DFT results

tetragonal Na₃PS₄ by HSEsol => volume per atom 20.8 Å³ per atom; vs measured: volume = 21.44 Å³/atom (300 K, diffraction)
orthoferrite YFeO₃ by revPBE => length of lattice vector a 5.678 Å, lattice parameter b 7.721 Å, lattice parameter c 5.324 Å; vs measured: a = 5.576, b = 7.6, c = 5.28 Å (powder XRD, on the paper's own axes)
tetragonal Gd-Ag compound GdAg₂ (I4/mmm, No. 139) by rVV10 => length of lattice vector a 3.794 Å, lattice parameter c 9.425 Å; vs measured: a = 3.726 Å (C11 type)
mullite-type BiMn₂O₅ by PBE+U => spin moment at the Mn site 3.40 Bohr magnetons
chalcopyrite ZnSnP₂ (I-42d, No. 122) by revPBE+D3 => highest vibrational frequency at Γ including longitudinal-transverse optical splitting 366 cm⁻¹
YCd4O(BO3)3 (Cm) by LAK => formation energy from the elements -2.31 eV/atom
α-Sn by HSE06+D3 (remark: without LO-TO splitting) => top zone-centre optical mode 204 cm⁻¹; vs measured: Sn (diamond cubic (alpha-Sn), Fd-3m): highest zone-centre phonon = 198 cm⁻¹ (film, 300 K, Raman spectroscopy)
CdI2-type MnI₂ by HSE06+D3 (remark: D3 may have made this false) => length of lattice vector a 4.071 Å, lattice parameter c 6.632 Å; vs measured: a = 4.16 Å
monoclinic LaPO₄, on the r2SCAN structure by DFT-HSE06 => computed bandgap 7.49 eV; vs measured: band gap = 8.7 eV
TiBe12 (I4/mmm) by vdW-DF2 => magnetization M 0.00 μB/atom
Cs2Hg6S7 (P42nm), on the r2SCAN+rVV10 structure by G0W0@HSE06 => computed bandgap 1.95 eV; vs measured: band gap = 1.63 eV (single crystal, direct, undoped)
triclinic Hg₇InS₆Cl₅ (P-1, No. 2) by r²SCAN+D4 => formation energy from the elements -0.62 eV/atom